Calculated properties

formula & symmetry & system & observed & method & remark & volume per atom [Å3/atom] \\
\hline
HfVN2 & Pmmn & - & - & PET-OMat-S (machine-learned potential) & not the ground state & 10.4 \\
PtTiGeSi & P4mm & - & - & TM & - & 14.9 \\
MoTi$_{4}$HfSi$_{4}$ & P4/m, No. 83 & uniaxially strained by -2.4% along [110] & - & MACE-MPA-0 (machine-learned potential) & - & 15.3 \\
AuAgCo$_{4}$Zr$_{6}$ & I4/mmm, No. 139 & uniaxially strained by +0.5% along [001] & - & DFT-r2SCAN & - & 17.2 \\
Zn$_{3}$Ni$_{2}$MgSi$_{2}$ & P3m1, No. 156 & - & - & DFT-PBEsol & - & 13.5 \\
Pb4CdTe5 & C2/m & at 1.5 GPa & - & PET-OMat-S (machine-learned potential) & - & 32.9 \\
Bi$_{2}$Zn$_{2}$Ba & I4/mmm, No. 139 & - & - & DFT-PBEsol & - & 27.4 \\
RuHfTa$_{6}$ & Cmmm, No. 65 & - & - & DFT-PBEsol & - & 17.4 \\
strontium hexaboride & Pm$\bar{3}$m, No. 221 & - & - & MS2 & - & 10.4 \\
Al$_{3}$PtTiTa & P$\bar{6}$m2, No. 187 & - & - & DFT-r2SCAN & - & 15.5 \\
Ni$_{7}$CoSi$_{2}$Ge$_{2}$ & Pm, No. 6 & at 10 gigapascals & - & DFT-PBEsol & - & 10.5 \\
praseodymium(III) oxide & P$\bar{3}$m1, No. 164 & (11$\bar{2}$0) plane strained biaxially by -3.6% & unstrained Pr2O3 (P321): volume = 15.40 Å³/atom (diffraction) & MACE-MPA-0 (machine-learned potential) & - & 15.5 \\
La2Sc3LuO9 & P3m1 & - & - & DFT-r2SCAN & - & 13.1 \\
CeRu2As2 & I4/mmm & - & - & DFT-PBEsol & - & 17.5 \\
CCl$_{3}$F & Pnma, No. 62 & - & - & PET-MAD-S 1.6+D3(BJ) (machine-learned potential) & - & 22.5 \\
Mo$_{2}$W$_{4}$Nb & Cm, No. 8 & (001) plane strained biaxially by +1.5% & - & SevenNet-0 (machine-learned potential) & - & 16.5 \\